{"compound": "ordered ZnTe₀.₅Se₀.₅", "space_group": "P4̄m2, No. 115", "method": "GGA-PBEsol", "mean lattice thermal conductivity at 300 K [W/(m K)]": 12.99, "lattice thermal conductivity across the c axis at 300 K [W/(m K)]": 13.09, "lattice thermal conductivity along the c axis at 300 K [W/(m K)]": 12.80, "mean lattice thermal conductivity at 300 K with a single isotope of each element [W/(m K)]": 13.48}
{"compound": "Ba₄Cu₂AsP", "space_group": "P2/m, No. 10", "method": "GGA-PBEsol", "remark": "doubtful", "electron effective mass [electron masses]": 0.27}
{"compound": "Pd₂Ga₂Al", "space_group": "P3̄m1, No. 164", "method": "r²SCAN", "volume [Å³ per atom]": 16.0}
{"compound": "BaLaNaS₃", "space_group": "Cmcm, No. 63", "method": "GGA-PBEsol", "electron effective mass [electron masses]": 0.62}
{"compound": "Ca₂RhAuN", "space_group": "P4/mmm, No. 123", "method": "HSE", "calculated band gap [eV]": 0.00}
{"compound": "WVSi₂", "space_group": "P4mm, No. 99", "method": "r²SCAN", "density of states within about 0.2 eV of the Fermi level [states/eV per atom]": 0.458, "mean Fermi velocity [10⁵ m/s]": 3.832, "Drude plasma energy (mean over directions) [eV]": 3.973, "Drude plasma energy (in the basal plane) [eV]": 4.637, "Drude plasma energy (along c) [eV]": 2.086, "resistivity times mean free path, ρλ (mean over directions) [10⁻¹⁶ Ω m²]": 15.56}
{"compound": "Ag₂AlBSe₄", "space_group": "I4̄, No. 82", "method": "LDA", "volume [Å³ per atom]": 20.6}
{"compound": "ordered Sc₀.₅Al₀.₅N", "space_group": "P4̄m2, No. 115", "system": "under biaxial strain of +2% in the (110) plane", "method": "GGA-PBEsol", "volume [Å³ per atom]": 12.4}
{"compound": "Ti4S5Te3", "space_group": "P3m1", "method": "r2SCAN+D3(BJ)", "volume [Å³ per atom]": 22.3}
{"compound": "Fe₅Ga", "space_group": "Cmmm, No. 65", "system": "(001) plane strained biaxially by +1.6%, remaining dimensions unchanged", "method": "HSE", "magnetic moment [μB per atom]": 2.39}
{"compound": "Nb₄Rh₄Sn₃Sb", "space_group": "P4̄3m, No. 215", "method": "MACE-MPA-0 (machine-learned potential)", "longitudinal speed of sound in a polycrystal [km/s]": 5.426, "transverse speed of sound in a polycrystal [km/s]": 2.644, "elastic Debye temperature [K]": 326.1}
{"compound": "NbTa₂C₂", "space_group": "R3̄m, No. 166", "method": "MACE-MPA-0 (machine-learned potential)", "bulk modulus [GPa]": 307}
{"compound": "TeSe₂", "space_group": "C2/m, No. 12", "method": "HSE06+D3(BJ)", "volume [Å³ per atom]": 29.9}
{"compound": "ZrCuAl2", "space_group": "P4/mmm", "method": "OFR2", "formation energy [eV per atom]": -0.44}
{"compound": "LiLa2CuO2S2", "space_group": "P-4m2", "system": "+1.6% biaxial strain in the (100) plane", "method": "SevenNet-0 (machine-learned potential)", "energy relative to the unstrained cell [meV/atom]": 3.743, "mean in-plane stress, positive in tension [GPa]": 2.123}
{"compound": "LaH₂I", "space_group": "P3̄m1, No. 164", "system": "strained +1.8% in shear between [112̄0] and [0001]", "method": "LDA", "remark": "without LO-TO splitting", "highest zone-center phonon [cm⁻¹]": 1071}
{"compound": "Ba3SiO", "space_group": "Imma", "method": "r²SCAN", "remark": "doubtful: the gap is so narrow that the bands may be inverted", "electron effective mass [electron masses]": 0.20}
{"compound": "ScGa", "space_group": "P2₁/m, No. 11", "method": "GGA-PBEsol", "density of states within about 0.4 eV of the Fermi level [states/eV per atom]": 0.808}
{"compound": "MgGa2GeO6", "space_group": "R3", "system": "on the lattice of MgGa2SnO6", "method": "r²SCAN", "lowest optical phonon at the zone centre (negative if imaginary) [cm⁻¹]": 146.4, "mean electronic relative permittivity": 3.924, "long-wavelength refractive index (mean over directions)": 1.981, "birefringence (extraordinary less ordinary index)": -0.032}
{"compound": "BaNiIn", "space_group": "P6₃/mmc, No. 194", "method": "PBEsol+DMFT", "largest lasting moment of a d shell in the paramagnet [μB]": 0.087, "largest instantaneous moment of a d shell [μB]": 0.957, "mass enhancement of the quasiparticles": 1.209}
{"compound": "RbLiHgTe", "space_group": "F4̄3m, No. 216", "method": "AM05", "hole mass (harmonic mean over directions) [m_e]": 0.523}
{"compound": "Mo2SSeTe2", "space_group": "Pm", "method": "rVV10", "density of states within about 0.2 eV of the Fermi level [states/eV per atom]": 0.321, "shear modulus (Hill average) [GPa]": 23.99, "Young's modulus (Hill average) [GPa]": 61.25, "Poisson's ratio (Hill average)": 0.277}
{"compound": "SrPdAu4", "space_group": "P-6m2", "method": "GGA-PBEsol", "bulk modulus [GPa]": 119}
{"compound": "V₃S₂", "space_group": "I4/mmm, No. 139", "system": "under an applied pressure of 3 GPa", "method": "r2SCAN+rVV10", "volume [Å³ per atom]": 14.0}
{"compound": "In2TeS", "space_group": "Pmn21", "system": "+1.2% uniaxial strain along [001]", "method": "GGA-PBEsol", "longest distance from In to its first shell of neighbours [Å]": 2.882, "mean transverse strain [%]": -0.669}
{"compound": "Hf₂ZrSeTe₅", "space_group": "P3m1, No. 156", "method": "r2SCAN+rVV10", "density of states within about 0.2 eV of the Fermi level [states/eV per atom]": 0.178}
{"compound": "TiMnRhGe", "space_group": "F-43m", "system": "+1.6% biaxial strain in the (001) plane", "method": "HSE", "remark": "without LO-TO splitting", "highest zone-center phonon [cm⁻¹]": 287}
{"compound": "PdZn₃", "space_group": "I4/mmm, No. 139", "method": "HSE03+SOC", "volume [Å³ per atom]": 14.3}
{"compound": "LiThNSe", "space_group": "R3̄m, No. 166", "system": "strained +4.5% in shear between [112̄0] and [11̄00]", "method": "r²SCAN", "energy relative to the unstrained cell [meV/atom]": 5.311, "shear stress [GPa]": 1.973}
{"compound": "orthorhombic-II hafnium dioxide", "method": "PET-MAD-S 1.6+D3(BJ) (machine-learned potential)", "volume [Å³ per atom]": 9.8, "measured": "HfO2 (P21/c): volume 11.53 Å³/atom (diffraction)"}
{"compound": "C15 NbCr2", "space_group": "Fd-3m", "system": "-1.2% uniaxial strain along [110]", "method": "r²SCAN", "remark": "without LO-TO splitting", "highest zone-center phonon [cm⁻¹]": 411}
{"compound": "TaV₃Ga₄", "space_group": "Cm, No. 8", "method": "GGA-PBEsol", "formation energy [eV per atom]": -0.19}